{"formula": "Ti3VO8 (titanium vanadium oxide)", "sg": "No. 115", "case": "-1.6% uniaxial strain along [001]", "xc": "PBE", "cell parameter a [Å]": 3.804, "c-axis length [Å]": 9.477, "crystallographic density Dx [g/cm3]": 3.905, "mean nearest-neighbor separation [Å]": 1.940, "minimum distance from Ti to its nearest neighbors [Å]": 1.943, "largest Ti–ligand distance in the first coordination shell [Å]": 2.013}
{"formula": "SnPbSSe", "case": "sheet, -1.5% biaxial strain in its plane", "xc": "LDA", "calculated direct gap Eg,dir [eV]": 1.268}
{"formula": "ordered In0.5Ga0.5S", "sg": "No. 187", "xc": "PBEsol+D3(BJ)-ATM", "calculated direct gap Eg,dir [eV]": 1.062}
{"formula": "YAlBN3", "sg": "No. 156", "xc": "GW (G₀W₀@PBE)", "calculated E_gap [eV]": 2.48}
{"formula": "Zr2NO", "sg": "R-3m", "xc": "PBEsol", "average volume per atom [Å^3/atom]": 11.8}
{"formula": "boron nitride", "case": "2D form, -1.2% uniaxial strain along a shortest lattice vector", "xc": "HSEsol", "calculated direct gap Eg,dir [eV]": 6.104}
{"formula": "SnZnSeTe", "sg": "No. 160", "xc": "PBEsol", "heat of formation [eV atom⁻¹]": -0.29}
{"formula": "cubic perovskite strontium ferrate(IV)", "xc": "PBE", "B0 [GPa]": 149, "experiment": "bulk modulus 146 GPa"}
{"formula": "NaSbF6", "sg": "Fm-3m", "xc": "PBE", "VRH Poisson's ratio": 0.346, "longitudinal acoustic velocity (polycrystalline average) [km s⁻¹]": 3.588, "S-wave velocity of the polycrystalline material [km s⁻¹]": 1.741, "θD from elastic constants [K]": 217.6}
{"formula": "Li2MnTa3O8 (lithium manganese tantalum oxide)", "sg": "No. 160", "xc": "HSE06", "total magnetic moment per atom [μB/atom]": 0.27}
{"formula": "Y2Sc3N5 (yttrium scandium nitride)", "sg": "No. 166", "xc": "SevenNet-l3i5 (machine-learned potential)", "remark": "without LO-TO splitting", "highest optical phonon frequency at Γ [cm⁻¹]": 609}
{"formula": "TaNbCN", "sg": "No. 25", "case": "+3% uniaxial strain along [010]", "xc": "r²SCAN", "DOS within ~0.2 eV of EF [states/eV per atom]": 0.538, "mean Fermi velocity ⟨vF⟩ [10⁵ m/s]": 3.668, "E_strained − E_unstrained [meV/atom]": 14.45, "tension-positive uniaxial stress [GPa]": 13.34}
{"formula": "Ru-Al compound Ru2Al3", "sg": "No. 194", "xc": "LAK", "remark": "doubtful: it includes the strain energy of another functional's geometry", "heat of formation [eV atom⁻¹]": -0.27}
{"formula": "PtCoOSe", "sg": "R3m", "case": "+2.25% uniaxial strain along [1-100]", "xc": "optB88-vdW", "average volume per atom [Å^3/atom]": 14.4}
{"formula": "C2Si", "sg": "No. 44", "xc": "PBE", "calculated E_gap [eV]": 1.12}
{"formula": "CsSnI2Br", "sg": "No. 123", "case": "P4/mmm order", "xc": "PBE", "average volume per atom [Å^3/atom]": 47.5}
{"formula": "PbSiAs2", "sg": "No. 160", "xc": "r2SCAN+rVV10", "calculated E_gap [eV]": 0.17}
{"formula": "Si2CSn", "sg": "No. 25", "case": "at 3 GPa", "xc": "PBE", "average volume per atom [Å^3/atom]": 17.2}
{"formula": "cubic lanthanum aluminium oxide", "sg": "No. 221", "case": "+1.5% biaxial strain in the (111) plane", "xc": "PBE+D3(BJ)", "calculated direct gap Eg,dir [eV]": 3.528, "experiment": "unstrained LaAlO3 (R-3c): band gap 5.6 eV (single crystal, optical measurement)"}
{"formula": "rhombohedral BiFeO3", "sg": "R3c", "case": "+1.5% biaxial strain in the (0001) plane", "xc": "r²SCAN", "average volume per atom [Å^3/atom]": 12.7, "experiment": "unstrained BiFeO3 (R3c): volume 12.46 Å³/atom (298 K, diffraction)"}
{"formula": "Sn2Si5C2Ge5", "sg": "No. 160", "case": "+2% uniaxial strain along [0001]", "xc": "r²SCAN", "DOS within ~0.4 eV of EF [states/eV per atom]": 0.105}
{"formula": "CaCuP", "sg": "P63/mmc", "case": "-3% uniaxial strain along [0001]", "xc": "r²SCAN", "lowest ω_opt(Γ) (< 0 if imaginary) [cm⁻¹]": 108.7}
{"formula": "GaAlB2N4", "sg": "No. 38", "case": "+1% uniaxial strain along [100]", "xc": "PBEsol", "εs": 10.6}
{"formula": "ScGaAlN3 (scandium gallium aluminum nitride)", "sg": "No. 156", "xc": "PET-MAD-S 1.6 (machine-learned potential)", "heat of formation [eV atom⁻¹]": -1.26}
{"formula": "In3AlP2As2", "sg": "No. 160", "xc": "PBEsol", "crystallographic density Dx [g/cm3]": 4.759, "mean nearest-neighbor separation [Å]": 2.523, "cell parameter a [Å]": 4.153, "c-axis length [Å]": 40.86, "average distance from the As site to its 4 nearest neighbors [Å]": 2.574}
{"formula": "lutecium", "sg": "No. 194", "xc": "PET-MAD-S 1.6 (machine-learned potential)", "average volume per atom [Å^3/atom]": 28.1, "experiment": "volume 29.69 Å³/atom (diffraction)"}
{"formula": "Ag-Al compound AgAl", "sg": "No. 166", "case": "+2.4% uniaxial strain along [0001]", "xc": "r²SCAN", "DOS within ~0.2 eV of EF [states/eV per atom]": 0.295, "mean Fermi velocity ⟨vF⟩ [10⁵ m/s]": 10.19, "E_strained − E_unstrained [meV/atom]": 4.650, "tension-positive uniaxial stress [GPa]": 3.825}
{"formula": "ordered Mg0.5Zn0.5O", "sg": "No. 115", "case": "-1.2% biaxial strain in the (001) plane", "xc": "optB88-vdW", "harmonic average of the effective mass of holes over crystal directions [m_e]": 0.792, "E_strained − E_unstrained [meV/atom]": 0.951, "mean in-plane stress (negative in compression) [GPa]": -1.050}
{"formula": "ilmenite-type zinc metasilicate", "sg": "No. 148", "xc": "PBEsol+U", "average volume per atom [Å^3/atom]": 8.6, "experiment": "ZnSiO3 (C2/c): volume 11.05 Å³/atom (diffraction)"}
{"formula": "ordered Hf0.25Ti0.75N", "sg": "No. 12", "case": "+2.4% biaxial strain in the (100) plane, other dimensions held", "xc": "PBE", "DOS within ~0.4 eV of EF [states/eV per atom]": 0.435, "E_strained − E_unstrained [meV/atom]": 21.82, "mean in-plane stress (negative in compression) [GPa]": 13.56}
{"formula": "scandium orthoaluminate", "sg": "No. 161", "xc": "PBEsol", "εs": 15.4}
{"formula": "HfSi5N8", "sg": "No. 6", "case": "on the lattice of GeSi5N8", "xc": "GFN1-xTB (tight binding)", "remark": "doubtful", "conduction-band effective mass [m_e]": 8.19}